Experiment gives CuSn (P63/mmc) a volume of 19.33 Å³/atom (diffraction). With DFT-LDA, we obtain for CuSn [P6/mmm] an average volume per atom of 18 A^3/atom.
With PBEsol+D3, we obtain for ordered MgS0.5Se0.5 [P3m1] an average volume per atom of 24 A^3/atom.
With MACE-MPA-0 (machine-learned potential), we obtain for ordered NbAs0.5P0.5 [Imm2] (-1% strain applied along the [100] axis) an average volume per atom of 16 A^3/atom.
With MACE-MPA-0 (machine-learned potential), we obtain for CoRuAl2 [Fm-3m] an average volume per atom of 13 A^3/atom.